TASK run on O-vacancy defect near the interface of an amorphous Al2O3 film on amorphous InGaZn4O7, d = 4.1 Å from interface 1 into a-Al2O3, local coordination 3 × Al (remark: one site in one model; one charge is only metastable; the defect moves or rebonds away from this site; not converged with the cell's size; a lower structure may be missing; the same calculation in HSE06 missed its lab check) finished: Et − Ev (+2/+1), a-InGaZn4O7 = 4.27 eV, Et − Ev (+2/0), a-InGaZn4O7 = 3.41 eV
HSE run on polar orthorhombic (Pca21) ZrO2 with Gd on 12.5% of the cation sites, Ge on 6.25% of the cation sites and compensating vacancies on 3.12% of the O sites, stress-free, one quasi-random Zr26Gd4Ge2O62 cell, single domain, axis 1 the long one and 3 along the polarization as counted from fluorite (remark: not checked against measurements; the polar phase is strongly distorted; functionals disagree widely) finished: d33 piezoelectric coefficient = -1.8 pm/V, thin-film piezoelectric coefficient d33,f along c, substrate-clamped = -1.78 pm/V
harmonic transition-state theory on r²SCAN+rVV10//rev-vdW-DF2 run on surface step Zn(C2H5)(acac)* → Zn(C2H5)* + acac* on the Cu(111) surface, acac: acetylacetonate (remark: the same calculation in rev-vdW-DF2 missed its lab check on barriers) finished: log10 of the forward rate constant in s⁻¹ at 200 °C = 9.6, log10 of the forward rate constant in s⁻¹ at 300 °C = 10.2, log10 of the forward rate constant in s⁻¹ at 400 °C = 10.6, log10 of the reverse rate constant in s⁻¹ at 300 °C, per site at unit coverages = 11.7, log10 of the reactive sticking coefficient at 300 °C = 0.0
r²SCAN+rVV10 run on a-SiCN:H with 39 at.% H (modeled as Si36N22C28H54), reaction Si-C + HBr → Si-Br + H-C of one molecule with one Si-C bond, transition structure for one typical scissile bond (originally 1.87 Å), attack at Si bearing 1 N and 3 C, leaving-group C attached to 2 H and 2 Si at 105°, 113° and 117° to the intact bond (remark: the glass is a bond-switching model; other bonds change too; the highest of 2 saddles) finished: Bader effective charge of the Si being attacked = 2.68 e, QTAIM charge of the leaving C atom = -0.80 e, Bader charge on the Br atom of the molecule = -0.64 e, AIM charge on the hydrogen atom being transferred = -0.07 e
DD-RSH-CAM run on wurtzite beryllium monoxide [P63mc], Ta dopant on a Be site (remark: spin-orbit coupling matters here, and is left out; less sure for a partly filled d or f shell; the host's gap may be too wide) finished: acceptor level (-/0) above Ev = 9.02 eV, acceptor level (-/0) below Ec = 2.65 eV
rev-vdW-DF2//r²SCAN+rVV10 run on α-cristobalite SiO2(101) with 4.9 single silanols per nm², etch step (*O)3SiF + HCl(g) → (*O)2SiClF + *OH (HCl breaking the Si-O back bond), 1.63 nm² cell (remark: not checked against measurements) finished: adsorption energy of the reactant in the initial state, negative when bound = -0.46 eV, product energy with respect to the separated reactants = 0.87 eV, reaction energy from the separated reactants to the product, at the best site found = 0.13 eV
transition-state theory on rev-vdW-DF2//r²SCAN+rVV10 run on amorphous HfO2 with 6.7 OH/nm², reaction O-H* + Hf(OtBu)4 → O-Hf(OtBu)3* + tBuOH (Hf(OtBu)4 = tetrakis(tert-butoxo)hafnium), lateral cell area 2.39 nm², under 10 Pa of gas (remark: this method missed its lab check on sticking probabilities; one patch of a glass that a learned potential made) finished: Arrhenius activation energy Ea with the adsorbed state as initial state, T = 250 °C = 0.23 eV, log10(k/s⁻¹) from the adsorbed state at 250 °C = 11.1, log10 of the reaction probability per surface collision at 250 °C = 0.0
ωB97M-V//ωB97X-D3(BJ) run on the gas-phase dissociative ionization e⁻ + CuClBr → CuCl + Br⁺ + 2 e⁻ (remark: not checked against measurements; the double hybrid and the other functionals disagree) finished: thermodynamic energy threshold E_thr at 0 K = 13.70 eV
r²SCAN+rVV10 run on Si40O40N18C10H14 model of amorphous SiOCN with 11 at.% hydrogen, reaction Si-C + HF → Si-F + H-C of one molecule with one Si-C bond, transition structure for one typical scissile bond (originally 1.84 Å), attack at Si bearing 1 O and 3 C, leaving-group C attached to 2 H and 2 Si at 105°, 109° and 114° to the intact bond (remark: the glass is a bond-switching model) finished: magnitude of the imaginary frequency with all other glass atoms fixed = 655 cm⁻¹, d(Si–C) between the attacked and leaving atoms = 2.09 angstrom, Si···F separation of the attacked centre and the guest molecule's F = 1.98 angstrom, d(F_molecule–H_transferred) = 1.23 angstrom, r(leaving C···transferred H) = 1.27 angstrom
HSE run on host-network oxygen near the interface of a-In2O3 covered by a-HfO2, 5.5 Å into the amorphous HfO2 from interface 2, total charge +1, reaction: O-H → H on another O, sought towards the channel's middle (remark: one path at one site in one model; the reactants have a lower arrangement; not checked against measurements) finished: forward energy barrier = 0.31 eV, reaction energy ΔEr (EFS − EIS) = 0.18 eV
r²SCAN+rVV10 run on AlN(10-10), with one NH2 on each top Al and one H on each top N, band of the bend of NH bonded to three Al (the higher in wavenumber of 2 such; 2 modes per cell) at the reacting site before the step N-H* + SiMe3(NMe2) → N-SiMe3* + HNMe2, 0.9 nm² cell finished: position of the band's lowest-lying mode in the harmonic approximation = 982 cm⁻¹, maximum harmonic wavenumber among the band's modes = 1014 cm⁻¹
transition-state theory on r²SCAN+rVV10 run on clean (110) facet of W, reaction MoCl5 → MoCl4* + Cl* at a full inhibitor layer of diethyl sulfide (bound by Et2S → C2H5S* + C2H5*; 2.7 per nm²), lateral cell area 1.48 nm², under 10 Pa of gas (remark: not checked against measurements; from a constrained structure, not a true saddle; the inhibitors move aside, over an unknown barrier; with estimated vibrations) finished: Arrhenius activation energy Ea with the adsorbed state as initial state, T = 400 °C = 0.71 eV, log10 of the forward prefactor in s⁻¹ at 400 °C, with the adsorbed state as the initial state = 13.2, log10(k/s⁻¹) from the adsorbed state at 400 °C = 7.9, base-10 logarithm of the reverse rate coefficient in s⁻¹ at 400 °C = 12.0, base-10 logarithm of the per-site forward rate in s⁻¹ at 400 °C, assuming no reverse reaction = 4.1
HSE06-D3//r²SCAN+rVV10 run on AlMe3 adsorbed on amorphous Si2N2O with 1.7 NH2, 3.4 OH and 3.4 NH per nm², molecular adsorption, coverage 0.85 nm⁻² (remark: not checked against measurements; one small patch, and a learned potential made the glass; counts from the monomer, though the vapour can be largely dimers; the surface is metastable, as it has a lower form) finished: E_ads (negative for stable adsorption) = -1.47 eV
r²SCAN run on ferroelectric lithium metaniobate, Sn dopant on a Li site finished: minimum Sn–O interatomic distance in charge state +3 = 2.02 angstrom, Sn dopant offset from the lattice site at q = +3 = 0.01 angstrom, minimum Sn–O interatomic distance in charge state +1 = 2.24 angstrom, Sn dopant offset from the lattice site at q = +1 = 0.32 angstrom
r²SCAN+rVV10 run on short-circuited metal-insulator-metal stack (metal: Al(111), insulator: wurtzite Al0.67Sc0.33N(0001)), 8 cation planes thick, ordered alloy with zigzag chains of the rarer cation, fcc Al strained to fit the film, abrupt single-domain model, with 1/3 N added for each outermost cation at its top interface, polarized away from the top interface, planes counted from the interface that the polarization points away from (remark: not checked against measurements; an electrode reconstructed) finished: N(EF) in cation plane 7 = 0.0074 per eV per cation, N(EF) in cation plane 8 = 0.040 per eV per cation
r²SCAN run on O vacancy in amorphous In–Ga–Zn–O with a cation ratio In:Ga:Zn of 2:1:2, N = 161 atoms, sample 5, EF − E_CBM = 0, with respect to ½O2 (remark: a learned potential made the glass; not checked against measurements; corrected for the glass's own relaxation) finished: formation energy of the most stable site plus percolation barrier for migration, charge +2 = 2.90 eV
a collision-limit estimate on PBE0-D3(BJ) with Lindemann falloff run on gas-phase reaction SiBr3CH3 → SiBr3 + CH3 (remark: not checked against measurements) finished: log10 of the upper-bound first-order rate constant (s⁻¹) at 300 °C under 100 Pa of N2 = -14.4
RPBE ΔSCF on r²SCAN+rVV10 geometries run on uncovered (111) face of rhodium, Se atom (bonded to 2 H, and to Rh of the surface) of intact adsorbed H2Se, adsorption density 1.01 nm⁻² (remark: not checked against measurements; at best metastable, as a reacted form is lower) finished: Se 3d5/2 BE shift from Se with 2 bonded H neighbors in H2Se vapor (WF of the adsorbate-free surface added) = -1.39 eV
r²SCAN run on LiPtGa2 [Fm-3m] finished: unit cell dimension a = 6.103 angstrom; vs experiment: a = 6.055 Å (diffraction)
HSE06 on r²SCAN+rVV10 geometries run on polar orthorhombic HfO2 (space group 29) with cation-site Sr at 3.12% and compensating O vacancies on 1.56% of the O sublattice, ε = -3% (biaxial), (111) film, Hf31SrO63 SQS supercell, uniform P reversal, oxygen moving across the cation planes via a Pbcm structure finished: computed band gap (at the transition state) = 5.05 eV
transition-state theory on rev-vdW-DF2//r²SCAN+rVV10 (no better than guessing on published processes) run on Mo(110) (bare) against a-Si3N4 terminated by NH2 at 4.3 per nm² and NH at 4.3 per nm², initial uptake of Mo(CO)6 after the inhibitor 2,2,6,6-tetramethyl-3,5-heptanedione (enol) (100 Pa; a full layer wherever it stays), precursor pressure of 10 Pa (remark: this method missed its lab check on sticking probabilities; first steps on ideal surfaces, not a film's selectivity; one patch of a glass that a learned potential made; the slab has a lower form; this approach missed its lab check on selectivity; uptake on Mo(110) is rough) finished: base-10 logarithm of the uptake rate on Mo(110) relative to Si3N4 at 150 °C = 9.5, base-10 logarithm of the uptake rate on Mo(110) relative to Si3N4 at 250 °C = 7.4, base-10 logarithm of the uptake rate on Mo(110) relative to Si3N4 at 350 °C = 6.0
r²SCAN run on hexagonal NiPdSi [P-62m], DFT-r2SCAN optimised crystal structure finished: vF (Fermi-surface average) = 5.53 ×10⁵ m/s
LDA run on anatase cell of 16 TiO2 units with 4 of its Ti sites occupied by Ta and 1 left vacant, most stable of the configurations tested, unstressed C2 structure, axes as in ideal anatase with a ≤ b, single-domain constant-strain values at 0 K (remark: the same calculation in r2SCAN+rVV10 missed its lab check; functionals disagree over twofold along one direction; functionals disagree on whether it's polar; the cell is polar, so this may be a frozen ferroelectric's response) finished: lowest principal value of the static dielectric constant κ = 23.5, intermediate principal static relative permittivity = 71.2, largest eigenvalue of the static dielectric tensor = 72.2
r²SCAN + Boltzmann transport with a constant mean free path run on orthorhombic B3CoW3 [Cmcm], r2SCAN-optimized geometry with lattice parameters a < b < c (remark: not checked against measurements) finished: transverse orbital magnetoresistance Δρ/ρ at Bλ = 100 T nm (averaged over three axes) = 4.5 %, transverse orbital magnetoresistance Δρ/ρ at Bλ = 1000 T nm (averaged over three axes) = 95 %, longitudinal orbital MR ratio [ρ(B) − ρ(0)]/ρ(0) at Bℓ = 100 T nm, three-axis mean = 2.3 %, longitudinal orbital MR ratio [ρ(B) − ρ(0)]/ρ(0) at Bℓ = 1000 T nm, three-axis mean = 32 %